PW91 predicts that the low-temperature Ni₃Sn₂ (001) surface (12.3 Å film) (remark: doubtful: it includes the strain energy of another functional's geometry) has a γ_surf of 1.3 J/m².
DFT-LDA gives the rock-salt ZrN (001) surface in Fm-3m (9.1 Å film) a workfunction of 2.5 eV. In the lab, ZrN (Fm-3m) shows a work function of 3.9 eV.
r2SCAN+rVV10 gives Ni2GeSi in Pmc21 a density of states N(E) averaged over approximately EF ± 0.2 eV of 0.263 states/eV per atom.
revPBE predicts that an isolated sheet of SnGe₂S₅Se (remark: doubtful) has an EA of 5.4 eV.
DFT (PBEsol) predicts that the (111) face of diamond (C) (12.3 Å film, hydrogen-capped) has a slab thickness between the outermost non-H nuclei of 10.73 Å and a closest contact distance among atoms other than hydrogen of 1.530 Å.
revTPSS predicts that β-Ge₃N₄ in P6₃/m has a calculated band gap Eg of 1.8 eV.
DFT (PBEsol) predicts that the Hf₃C₂N (001) surface in Immm (4.8 Å film) has a mean nearest-neighbour distance of 2.237 Å, a distance between the top and bottom atomic planes of the slab of 3.182 Å and a shortest interatomic distance of 2.205 Å.
DFT (PBE) predicts that CdNi₂O₄ in I4₁/amd has a lattice constant a of 5.933 Å, a c of 8.970 Å, a mass density of 6.180 g/cm³, a mean nearest-neighbour distance of 1.981 Å and an avg. distance from Cd to its 4 NNs of 2.170 Å.
PET-OMat-S+D3(BJ) (machine-learned potential) gives ScIn₄AlN₆ in Pm a B0 of 178 GPa.
DFT-LDA gives Sr₂HfSnO₆ in I4/m (remark: doubtful: the cell and its end members may not have kept one structure) a formation energy referenced to the I4/mcm phases of SrSnO₃ and SrHfO₃ of -17.26 meV per atom.
DFT (PBEsol) gives a thin film exposing the (001) face of AuO₂ (about 7 Å thick, with Ag for the outermost Au) a mean nearest-neighbour distance of 2.076 Å, a thickness t measured between outermost atomic centres of 5.654 Å and a distance from a substituted site to the nearest host atom in the film of 2.111 Å.
PBE+D3(BJ) gives a sheet of WMoSe4 in C2/m (1 layer) a cleavage energy Ecl of 0.6 J/m².
DFT (PBE) predicts that Rb2KCrF6 in Fm-3m has a mean atomic volume of 18 Å³/atom. Experimentally, it has a volume of 17.14 Å³/atom (diffraction).
DFT-LDA gives MnBi in P6₃/mmc a density of states N(E) averaged over approximately EF ± 0.4 eV of 0.909 states/eV per atom, a near-EF spin polarization of -31.53 % and a maximum atom-resolved spin moment of 2.972 Bohr magnetons. When it is measured, the ordered moment is 3.9 μB (for Mn, at 5 K, by neutron diffraction, on a single crystal).
PBE+D3(BJ) predicts that an isolated sheet of VSnS₄ in P2/m (2 layers) (remark: doubtful: the cells may differ in a second way, such as a distortion that only some of them made, so their differences needn't come from the stated change) has a density of states N(E) averaged over approximately EF ± 0.2 eV of 0.376 states/eV per atom, a near-EF spin polarization of 69.00 % and a maximum atom-resolved spin moment of 0.804 Bohr magnetons.
r2SCAN meta-GGA gives Ba substituting for Sr in rock-salt SrTe in Fm-3m (1 in 16) a substitutional energy of 0.0 eV.
PET-MAD-S 1.6+D3(BJ) (machine-learned potential) predicts that Al4B4N4SbAs3 in P-6m2 has a mean atomic volume of 16 Å³/atom.
DFT-LDA predicts that a Va_S⁰ center (site 1 of 4) in ZnCd₃S₄ in Cm (32-atom cell) has a calculated maximum bandgap in the neighbourhood of the Fermi energy of 1.195 eV and a calculated energy gap between occupied and unoccupied states of 1.195 eV.
MACE-MPA-0 (machine-learned potential) predicts that HfTiSn₂S₈ in C2/m has a B0 of 46 GPa.
rev-vdW-DF2 predicts that a P_C center (next to 4 Si) in WSiC₂ in P3m1 (1 in 16) has a density of states N(E) averaged over approximately EF ± 0.4 eV of 0.313 states/eV per atom.
HSE06@PBE gives HfZrO4 in Pc a calculated smallest direct gap of 6.307 eV.
DFT (PBEsol) predicts that a Va_Zn⁰ center in NaZnAs in P4/nmm (under +2.25% of biaxial strain in the (001) plane, 24-atom cell, from the pure elements) has an E_form of 1.3 eV.
TPSS predicts that Ca₂Si₂As₂PBr₃ in Cm (remark: doubtful: it includes the strain energy of another functional's geometry) has a formation energy referenced to the Cm phases of Ca₂Si₂As₃Br₃ and Ca₂Si₂P₃Br₃ of -1.879 meV per atom.
PBE+D3(BJ) gives the (111) surface of Au in Im-3m (16.2 Å film) a density of states N(E) averaged over approximately EF ± 0.2 eV of 0.272 states/eV per atom.